[DFT-r2SCAN] Tl₃AsSe₂S [Cm], neutral Liᵢ defect, 28 atoms per supercell: max. displacement of host atoms = 1.080 Å
[LAK] CdF2, sheet: calculated widest DOS gap near the Fermi level EF = 4.538 eV, calculated ε(lowest unoccupied) − ε(highest occupied) = 4.538 eV
[rev-vdW-DF2] 2H-WTe₂ [P6₃/mmc], 2D sheet, N = 2 layers: electron affinity = 3.8 eV
[DFT-r2SCAN] GeSi₉ [Cm], P(Si) defect (site 3 of 9), on 1 of 27 sublattice sites: energy of substitution = 0.5 eV
[DFT-PBE] HfZrTi2N4 [I-4m2], neutral Ti vacancy (site 2 of 2), 32-atom cell: density of states N(E) averaged over approximately EF ± 0.4 eV = 0.365 states/eV per atom
[DFT (LDA)] CaGe [Cmcm], (001) surface, t_film = 3.9 Å: E_vac − EF = 3.1 eV
[PBEsol0] BiSc₃Se₂Te₃S, 2D sheet (remark: doubtful: it includes the strain energy of another functional's geometry): E_mix (reference: BiSc₃Se₂Te₄ and BiSc₃Se₂S₄ sheets of the same type) = -18.13 meV/atom
[PBE+D3(BJ)] TiVSnS₆ [Cm], 2D sheet, layer count 1: average nearest-neighbor distance ⟨dNN⟩ = 2.403 Å, distance between the outermost atomic planes = 2.963 Å, unit cell dimension a = 3.422 Å, cell parameter along the b axis = 18.10 Å
[PET-OMat-S (machine-learned potential)] Au₃Y₃Se₄S₂ [R3]: K0 = 38 GPa
[DFT (LDA)] anatase-type SnO2 [I41/amd]: polycrystalline shear modulus in the Voigt-Reuss-Hill approximation = 53.28 GPa, isotropic Young's modulus in the Voigt–Reuss–Hill (VRH) scheme = 143.5 GPa, single-crystal elastic constant C11 = 295.4 GPa, single-crystal elastic constant C12 = 74.13 GPa, single-crystal elastic constant C13 = 115.0 GPa, single-crystal elastic constant C33 = 212.1 GPa; vs measured: SnO2 (P42/mnm): shear modulus 101.8 GPa (single crystal, average of measured elastic constants), Young's modulus 236 GPa (298 K)
[mBJ] Al₃As₂Sb [P3m1], Sn(Sb) defect, on 1 of 4 sublattice sites (remark: doubtful: the moment doesn't fit the electron count, so bands are partly filled on this k-mesh): net magnetic moment of the simulation cell (spin only) = 0.556 μ_B, largest atomic spin magnetic moment = 0.194 μ_B
[DFT-PBE] CoAuGe₂ [Pmn2₁], (100) surface, t_film = 5.5 Å: density of states N(E) averaged over approximately EF ± 0.2 eV = 0.595 states/eV per atom
[DFT-PBEsol] L12 LaSn₃: density of states N(E) averaged over approximately EF ± 0.4 eV = 0.559 states/eV per atom
[DFT-r2SCAN] SnGeO₄ [P2/c]: unit cell dimension a = 4.554 Å, cell parameter along the b axis = 5.515 Å, cell parameter along the c axis = 4.991 Å
[DFT-PBEsol] In2Al2P3As [Amm2]: CBM effective mass = 0.31 m_e
[mBJ] Mg₃CdH₅F₃ [Amm2], neutral V(H) defect (site 2 of 2), 24 atoms per supercell (remark: doubtful): calculated widest DOS gap near the Fermi level EF = 3.103 eV
[PBE+D3(BJ)] SnSiGe2 [R3m], (11-20) surface, 6.2 Å film, hydrogen-capped: electron affinity = 3.2 eV
[r²SCAN+rVV10] chalcopyrite MgSiP₂: average volume per atom = 21 Å³ per atom; vs measured: volume 20.65 Å³/atom (diffraction)
[PET-OMat-S (machine-learned potential)] rock-salt YBi [Fm3̄m], (110) surface, t_film = 6.6 Å: E_surf = 0.9 J/m2
[SevenNet-0 (machine-learned potential)] Cu2InAlO4 [P-3m1]: softest optical mode frequency at q = 0 (negative if unstable) = 41.46 cm^-1
[DFT-r2SCAN] Ga₂AlAsSb₂ [P3m1], (112̄0) surface, t_film = 8.5 Å: E_vac − E_VBM = 5.0 eV
[DFT-PBEsol] TaNb₅N₆ [Pmm2], neutral V(N) defect (site 2 of 4), 24 atoms per supercell: mean outward displacement of first-shell atoms from the defect site = 0.015 Å, max. displacement of host atoms = 0.015 Å
[DFT (LDA)] Mg₃Lu [Pm3̄m], (111) surface, t_film = 13.0 Å: E_surf = 1.0 J/m2
[DFT-PBEsol] GeSiO₄ [Cmmm], (100) surface, t_film = 6.1 Å: electron affinity = 4.9 eV
[revPBE] MgIn₂Sn [Cmmm] (remark: doubtful: it includes the strain energy of another functional's geometry): mixing energy relative to In₃Sn and Mg₃Sn in the Cmmm structure = -10.70 meV/atom
[DFT-PBE] Mg₄ZnO₅ [R3̄m], neutral V(Mg) defect (site 2 of 2), 40 atoms per supercell: mean outward displacement of first-shell atoms from the defect site = 0.132 Å, max. displacement of host atoms = 0.164 Å
[AM05] Hf₃WO₈ [P1] (remark: doubtful: it includes the strain energy of another functional's geometry): mixing energy relative to HfO₂ and WO₂ in the P21/c structure = 76.72 meV/atom
[PET-OMat-S (machine-learned potential)] Zn₅CdS₆ [P31m]: average volume per atom = 21 Å³ per atom
[r²SCAN+rVV10] B₃N₂P [P3m1], Si(P) defect, on 1 of 4 sublattice sites: density of states N(E) averaged over approximately EF ± 0.4 eV = 0.057 states/eV per atom
[LAK] InAl4P3As2 [R3m], (11-20) surface, 6.0 Å film: E_vac − E_VBM = 5.7 eV
[MACE-MPA-0 (machine-learned potential)] Ni₂Al₅ [R3̄m]: polycrystalline shear modulus in the Voigt-Reuss-Hill approximation = 36.97 GPa, isotropic Young's modulus in the Voigt–Reuss–Hill (VRH) scheme = 98.52 GPa, single-crystal elastic constant C11 = 125.4 GPa, single-crystal elastic constant C12 = 75.97 GPa, single-crystal elastic constant C13 = 70.42 GPa, single-crystal elastic constant C33 = 219.1 GPa
[revPBE] IrSbTe [Pca2₁], (100) surface, t_film = 9.6 Å: electron affinity = 4.6 eV